{"formula": "Si4CSn3", "sg": "Pm", "case": "uniaxial [010] strain of +3%, laterally clamped", "xc": "PBEsol", "computed band gap [eV]": 0.0}
{"formula": "WMoS2Se2", "sg": "P-6m2", "case": "+2% uniaxial strain along [1-100], other dimensions held", "xc": "GW (G₀W₀@PBE)", "remark": "doubtful", "computed band gap [eV]": 1.1, "measured": "WMoS2Se2 (alloy, P63/mmc): optical gap 1.74 eV (nanostructure, UV-Vis absorbance)"}
{"formula": "NbMo3S7Se", "sg": "P3m1", "case": "ε_biax = +1% in the (0001) plane", "xc": "GFN1-xTB (tight binding)", "remark": "doubtful: it relaxed to a cell whose proportions differ from the given one's by over 8%", "computed band gap [eV]": 0.0}
{"formula": "sphalerite ZnTe", "case": "ε_biax = -1% in the (110) plane", "xc": "PBE", "computed band gap [eV]": 1.1, "measured": "unstrained ZnTe (F-43m): band gap 2.28 eV (298 K)"}
{"formula": "intermetallic NbRu3Al2", "sg": "Cmmm", "case": "uniaxial [001] strain of +3.6%, laterally clamped", "xc": "PBEsol", "computed band gap [eV]": 0.0}
{"formula": "tetragonal BaTiO3", "sg": "P4mm", "xc": "GW (G₀W₀@LDA)", "computed band gap [eV]": 3.4, "measured": "band gap 3.2 eV (undoped)"}
{"formula": "LiYPCl", "sg": "R3m", "case": "biaxially strained by +2.25% in the (0001) plane, cell otherwise fixed", "xc": "PBE+D3(BJ)", "computed band gap [eV]": 2.1}
{"formula": "ordered Zr0.25Ti0.75Si", "sg": "P2_1/m", "case": "uniaxial [010] strain of +2.25%, laterally clamped", "xc": "PBE", "computed band gap [eV]": 0.0}
{"formula": "ordered Ga0.5Al0.5As0.5Sb0.5", "sg": "Pm", "xc": "PBE0", "computed band gap [eV]": 1.3}
{"formula": "ordered CdS0.5Se0.5", "sg": "P-4m2", "xc": "HSE06@PBE", "computed band gap [eV]": 1.5}
{"formula": "intermetallic Li13Sn5", "sg": "P-3m1", "case": "-0.8% uniaxial strain parallel to [1-100]", "xc": "r²SCAN", "computed band gap [eV]": 0.0}
{"formula": "ordered Ga0.8In0.2N", "sg": "R-3m", "xc": "r²SCAN", "computed band gap [eV]": 1.1, "measured": "Ga0.8In0.2N (alloy, P63mc): band gap 2.58 eV (film, 51 nm, band-edge photoluminescence peak)"}
{"formula": "thorium bismuth nitride Th2BiN2", "sg": "I4/mmm", "case": "under 4 GPa pressure", "xc": "LDA", "computed band gap [eV]": 0.0}
{"formula": "lanthanum lutetium aluminum oxide La2LuAl3O9", "sg": "Cmmm", "case": "under 2.5 GPa pressure", "xc": "HSE06@PBE", "computed band gap [eV]": 5.0}
{"formula": "intermetallic HfRe", "sg": "P-6m2", "case": "in the unit cell of HfMn", "xc": "PBE", "computed band gap [eV]": 0.0}
{"formula": "RuOS", "sg": "Pmn2_1", "case": "ε_biax = -1.6% in the (001) plane", "xc": "HSE06@PBE", "computed band gap [eV]": 2.7}
{"formula": "TiSiO4", "sg": "Cmmm", "xc": "GW (G₀W₀@PBEsol)", "computed band gap [eV]": 2.9}
{"formula": "lithium molybdenum selenide LiMo3Se6", "sg": "P-3m1", "xc": "PBE", "computed band gap [eV]": 0.0}
{"formula": "ordered ZrS1.25Se0.75", "sg": "P3m1", "xc": "HSE06", "computed band gap [eV]": 0.7}
{"formula": "cesium niobium oxide Cs3NbO8", "sg": "I-42m", "case": "in the unit cell of Rb3NbO8", "xc": "PBEsol", "computed band gap [eV]": 2.8}
{"formula": "zinc-blende Si0.5Ge0.5", "xc": "LDA", "computed band gap [eV]": 0.5, "measured": "Si0.5Ge0.5 (alloy, amorphous): optical gap 1.45 eV (film, hydrogenated a-Si,Ge:H, about 50 at.% Ge, glow discharge, Tauc plot)"}
{"formula": "wurtzite CdSe", "sg": "P63mc", "case": "+3% uniaxial strain along [0001]", "xc": "HSE06@PBE", "computed band gap [eV]": 1.3, "measured": "unstrained CdSe (wurtzite, P63mc): band gap 1.73 eV (at Γ)"}
{"formula": "ordered Ge0.5Sn0.5SSe", "case": "two-dimensional crystal", "xc": "HSEsol", "computed band gap [eV]": 1.1}
{"formula": "ordered ZnSe0.5Te0.5", "sg": "P3m1", "xc": "GW (G₀W₀@LDA)", "computed band gap [eV]": 1.3, "measured": "ZnSe0.5Te0.5 (alloy, F-43m): band gap 2.12 eV"}
{"formula": "gallium scandium nitride GaSc5N6", "sg": "P-6m2", "case": "+1.5% uniaxial strain parallel to [0001]", "xc": "HSE06", "computed band gap [eV]": 2.1}
{"formula": "cobalt platinum vanadium germanide Co2Pt2VGe", "sg": "P-6m2", "xc": "PBE", "remark": "doubtful", "computed band gap [eV]": 0.0}
{"formula": "yttrium scandium indium nitride YSc2In3N6", "sg": "C2/m", "case": "ε_biax = +1% in the (010) plane", "xc": "revTPSS", "computed band gap [eV]": 1.7}
{"formula": "manganese vanadium phosphide MnVP2", "sg": "P-3m1", "xc": "PBEsol", "computed band gap [eV]": 0.0}
{"formula": "SiSb2", "sg": "Pa-3", "xc": "PBE", "computed band gap [eV]": 0.0}
{"formula": "rhenium molybdenum oxide Re2MoO9", "sg": "P4/mmm", "xc": "HSEsol", "computed band gap [eV]": 0.0}
{"formula": "ordered Ga0.6Al0.4N", "sg": "R3m", "xc": "r²SCAN", "computed band gap [eV]": 2.8, "measured": "Ga0.6Al0.4N (alloy, wurtzite, P63mc): band gap 4.22 eV (film, 295 K, optical transmission)"}
{"formula": "NaSr2CBr", "sg": "P4mm", "xc": "SCAN", "computed band gap [eV]": 0.0}